Calculated properties

We ran PET-MAD-S 1.6 (machine-learned potential) on ordered Cd0.5Zn0.5Se0.5Te0.5 (No. 160) (+1.6% equibiaxial strain in (0001)) (remark: without LO-TO splitting) and found that its ω_max(Γ) is 200 cm^-1. When ordered Ga0.25In0.75N (No. 215) is calculated with GGA-PBE (remark: without LO-TO splitting), the ω_max(Γ) is 570 cm^-1. Experimentally, unstrained Te (crystalline tellurium, P3121) has a highest zone-centre phonon of 142 cm⁻¹ (Raman scattering). When trigonal Te (P3121) (+1.5% shear strain between [1-100] and [11-20]) is calculated with PBE+D3(BJ) (remark: without LO-TO splitting), the ω_max(Γ) is 128 cm^-1. We ran LDA on SiNiGe (No. 194) (remark: without LO-TO splitting) and found that its ω_max(Γ) is 338 cm^-1. We ran GGA-PBEsol on GaBP2 (No. 160) (+0.5% uniaxial strain parallel to [0001]) (remark: without LO-TO splitting) and found that its ω_max(Γ) is 716 cm^-1. Measurements on unstrained ZnS (F-43m) find a highest zone-centre phonon of 277.5 cm⁻¹ (16 K, Raman scattering). When 4H-zinc sulfide (No. 186) (-3% equibiaxial strain in (0001)) is calculated with GGA-PBE (remark: without LO-TO splitting), the ω_max(Γ) is 338 cm^-1. Experimentally, unstrained C (diamond, Fd-3m) has a highest zone-centre phonon of 1332.3 cm⁻¹ (triply degenerate, only first-order mode, Raman). When C (Fd-3m) (+0.5% biaxial strain in the (111) plane) is calculated with GGA-PBE (remark: without LO-TO splitting), the ω_max(Γ) is 1293 cm^-1. In experiments on unstrained CsO2 (I4/mmm), the highest zone-centre phonon is 1137 cm⁻¹ (300 K, Raman). We ran PET-OMAD-S (machine-learned potential) on tetragonal cesium superoxide (-1.2% equibiaxial strain in (001)) (remark: without LO-TO splitting) and found that its ω_max(Γ) is 1186 cm^-1. When tungsten tetraboride (No. 71) (+0.75% equibiaxial strain in (001)) is calculated with MACE-MPA-0 (machine-learned potential) (remark: without LO-TO splitting), the ω_max(Γ) is 829 cm^-1. We ran SevenNet-l3i5 (machine-learned potential) on In2Ca3 (No. 127) (in the Ca3Hg2 lattice) (remark: without LO-TO splitting) and found that its ω_max(Γ) is 157 cm^-1. When vanadium nitride (No. 225) is calculated with GGA-PBEsol (remark: without LO-TO splitting), the ω_max(Γ) is 392 cm^-1. When Ca3SiTe (P-6m2) is calculated with PET-OMat-S (machine-learned potential) (remark: without LO-TO splitting), the ω_max(Γ) is 317 cm^-1. When tetragonal LaC2 (I4/mmm) (-0.8% uniaxial strain along [001]) is calculated with MACE-MPA-0 (machine-learned potential) (remark: without LO-TO splitting), the ω_max(Γ) is 1682 cm^-1. We ran MACE-MPA-0 (machine-learned potential) on ScTaO4 (Pnc2) (-0.8% uniaxial strain along [001]) (remark: without LO-TO splitting) and found that its ω_max(Γ) is 827 cm^-1. When NiTi2 (Fm-3m) (on the lattice of NiCu2) is calculated with GGA-PBE (remark: without LO-TO splitting), the ω_max(Γ) is 322 cm^-1. When ordered CuIn0.5Al0.5O2 (No. 10) is calculated with GGA-PBE (remark: without LO-TO splitting), the ω_max(Γ) is 677 cm^-1.